Q: What does r2SCANh give for NaSr2LaTi4O12 (space group P-42m)?
A: The V/N is 11.6 Å3/atom.

Q: What does r2SCAN+rVV10 give for Li6LaSb3 (space group R-3m)?
A: The V/N is 20.7 Å3/atom.

Q: What does r2SCAN+rVV10 give for TiP2O6 (space group R-3)?
A: The V/N is 12.8 Å3/atom.

Q: What does PBE give for RbGdO2 (space group Fd-3m)?
A: The V/N is 17.7 Å3/atom.
Measurements on RbGdO2 (R-3m) find a volume of 17.79 Å³/atom (diffraction).

Q: What does r2SCAN+U give for Na5Ni2F12 (space group C2)?
A: The V/N is 12.7 Å3/atom.

Task: estimate the r2SCAN result for LiMgPtAs (space group F-43m).
Answer: V/N 15.2 Å3/atom

Q: What does PBE give for PrScSi (space group I4/mmm) (no spin)?
A: The V/N is 24.8 Å3/atom.

Task: estimate the HSE06 result for CsSrTaO4 (space group Cmcm).
Answer: V/N 16.5 Å3/atom

Q: What does HSE06 give for Sr3Be2O5 (space group P21/c)?
A: The V/N is 14.0 Å3/atom.

Task: estimate the r2SCAN+U+rVV10 result for Ba2CoO3I (space group P4/nmm).
Answer: V/N 20.1 Å3/atom

Task: estimate the r2SCAN result for Al2TeO6 (space group P-31m).
Answer: V/N 9.3 Å3/atom

Q: What does PBE give for Gd6InSn (space group Fm-3m)?
A: The V/N is 29.2 Å3/atom.

Task: estimate the r2SCAN+rVV10 result for RbMn4As3 (space group R3m).
Answer: V/N 22.7 Å3/atom

Task: estimate the r2SCAN result for Hf2MnOs (space group Fm-3m).
Answer: V/N 16.5 Å3/atom

Task: estimate the HSE06 result for CsBe2F5 (space group P31m).
Answer: V/N 15.8 Å3/atom
Experiment gives CsBe2F5 (P4132) a volume of 15.62 Å³/atom (diffraction).

Task: estimate the r2SCAN+rVV10 result for PdCrO4 (space group Cmcm).
Answer: V/N 13.3 Å3/atom

Q: What does r2SCAN give for Y2Cu2SeS3 (space group P-1)?
A: The V/N is 19.2 Å3/atom.

Task: estimate the r2SCAN+U result for AgUF6 (space group P42/m).
Answer: V/N 14.6 Å3/atom

Q: What does r2SCAN give for SrPtSi (space group P213)?
A: The V/N is 23.0 Å3/atom.

Q: What does r2SCAN give for EuF2 (space group Pnma)?
A: The V/N is 14.7 Å3/atom.
Experiment gives EuF2 (Fm-3m) a volume of 16.23 Å³/atom (diffraction).

Q: What does r2SCAN give for Ni3RhGe3Sb (space group Pm)?
A: The V/N is 14.8 Å3/atom.

Q: What does r2SCAN give for Rh2IrPt (space group R3m)?
A: The V/N is 14.3 Å3/atom.

Q: What does r2SCAN give for Rh3In2S2 (space group R-3m)?
A: The V/N is 17.8 Å3/atom.

Task: estimate the r2SCAN+rVV10 result for Rb5Pd2Cl9 (space group P2/m).
Answer: V/N 31.6 Å3/atom

Q: What does PBE give for CeScPSe (space group R3m)?
A: The V/N is 22.5 Å3/atom.

Q: What does r2SCAN+rVV10 give for CsSnAsSe4 (space group P-1)?
A: The V/N is 32.3 Å3/atom.

Q: What does r2SCAN give for Ir3Al5 (space group P63/mcm)?
A: The V/N is 14.9 Å3/atom.

Task: estimate the r2SCAN result for zinc tungstate (ZnWO4) (space group C2/m).
Answer: V/N 12.8 Å3/atom
When ZnWO4 (P2/c) is measured, the volume is 11.03 Å³/atom (diffraction).

Task: estimate the r2SCAN+U result for Rb2CoPtF6 (space group P4/mmm).
Answer: V/N 15.4 Å3/atom

Q: What does r2SCAN give for MgNi2B2 (space group I4/mmm)?
A: The V/N is 9.8 Å3/atom.

Q: What does r2SCAN give for K3Cu2FeO4 (space group P42/n)?
A: The V/N is 19.4 Å3/atom.

Q: What does B3LYP give for rock-salt rubidium fluoride?
A: The V/N is 23.6 Å3/atom.
In experiments on it, the volume is 22.43 Å³/atom (diffraction).